- monoclinic Li2In4Bi2SeS3 (space group #5): r2SCAN θD from the mean sound velocity 189.5 K
- (0 0 1) B-tantalum(V) oxide surface (space group #15), thickness t = 13.4 Å: SG4 E_vac − E_VBM 8.29 eV
- (1 1 0) tetragonal BeCN2 surface (space group #122), thickness t = 8.1 Å: r2SCAN+D4 (remark: doubtful: it includes the strain energy of another functional's geometry) surface energy per unit area 0.44 J m⁻²
- orthorhombic Ba2Pd3AgIn4 (space group #21), point defect V_Ba⁰, 30-site supercell, all Δμ = 0 relative to the elemental phases: r2SCAN E_f 3.07 eV
- TiMo3, film with its surfaces parallel to the (010) planes, approximately 9 Å thick, {110} in cubic notation, with aluminum replacing the outermost titanium: r2SCAN work function 4.62 eV
- tetragonal TaNi6Ga (space group #123): OFR2 density of states within about 0.4 eV of the Fermi energy 0.441 states/eV per atom
- Zr2MoGe6 (space group C222), (001) surface, 6.9 Å film: HSE06 work function 3.63 eV
- (0 0 1) tetragonal AgAl3 surface (space group #129), thickness t = 15.8 Å: EAM (force field) surface energy per unit area 1.06 J m⁻²
- (0001) rhombohedral Ag2ZrCl6 surface (space group #148), thickness t = 17.5 Å: HSE06 E_vac − E_VBM 8.07 eV
- (11-20) trigonal Ga2BP3 surface (space group #156), thickness t = 3.6 Å: HISS calculated bandgap energy 2.80 eV
- (0001) hexagonal Mn3Ni surface (space group #194), thickness t = 3.9 Å: r2SCAN density of states within about 0.2 eV of the Fermi energy 1.475 states/eV per atom
- (10-10) hexagonal Mg3La3AuIn2 surface (space group #189), thickness t = 13.3 Å: BLYP calculated bandgap energy 0.00 eV
- Ni2Si (dinickel silicide), film with its surfaces parallel to the (100) planes, roughly 8 Å in thickness, outermost Ni sites occupied by Co: PBEsol density of states within about 0.2 eV of the Fermi energy 0.555 states/eV per atom, spin polarisation of the electronic states near the Fermi level -30.37 %, largest local spin magnetic moment μ_spin 0.719 μB
- monoclinic Au4AgGa (space group #10): r2SCAN mean atomic volume 17.2 Å3/atom
- Ta2Se (space group P4/nmm), sheet, 2 layers: LDA calculated bandgap energy 0.00 eV [experimental value: bulk Ta2Se (P4/nmm): band gap = 0 eV (a metal, no gap)]
- ordered NiSe0.5S1.5, point defect Te_Se in a sheet, 1/6 substitution: r2SCAN (remark: doubtful) E_vac − E_VBM 5.52 eV
- rhombohedral KOsF6 (potassium hexafluoroosmate(V)) (space group #166): PBEsol largest local spin magnetic moment μ_spin 2.073 μB, median optical excitation energy 9.501 eV
- (11-20) rhombohedral KTlI2 surface (space group #166), thickness t = 7.4 Å: LDA surface energy per unit area 0.25 J m⁻²
- (11-20) rhombohedral CoPd3 surface (space group #166), thickness t = 4.0 Å: PBEsol work function 4.73 eV
- monoclinic Ga3AlPAs3 (space group #7), point defect Hg_Al, 1/4 substitution: r2SCAN+SOC (remark: doubtful: it includes the strain energy of another functional's geometry) substitution energy 1.60 eV
- Sr3CaS2Cl4 (space group Pm): r2SCAN+D3(BJ) mean atomic volume 28.6 Å3/atom
- Cd3Hg2ZnTe6 (space group Pm), neutral Hg vacancy (site 2 of 2), 24-atom cell, from the pure elements: SCAN+rVV10 (remark: doubtful: it includes the strain energy of another functional's geometry) E_f 1.90 eV
- trigonal Cs2PdTeO6 (space group #164): SOGGA11-X calculated largest spacing between adjacent energy levels near the Fermi level 5.833 eV, calculated energy of the lowest unoccupied state relative to the highest occupied state 5.833 eV
- gamma-TiAl (space group P4/mmm), Lu substituting for Ti, 1 in 16: r2SCAN a-axis lattice constant 2.835 Å, unit-cell parameter c 4.072 Å, mean dopant-site bond length (CN = 12) 2.918 Å, change in average atomic volume 1.901 %